Simulation summary

CaCu5-type LaCo5 [P6/mmm] | SevenNet-l3i5 (machine-learned potential) | mean atomic volume: 15 Å³/atom; vs experiment: volume 14.96 Å³/atom (diffraction)
2H-silver | DFT-PBEsol | mean atomic volume: 17 Å³/atom; vs experiment: volume 17.81 Å³/atom (diffraction)
Cu2PbNP [P4/mmm], at 4 GPa | DFT-PBE | mean atomic volume: 16 Å³/atom
GeSi9 [Cm], at 1.5 GPa | Tersoff (force field) | mean atomic volume: 20 Å³/atom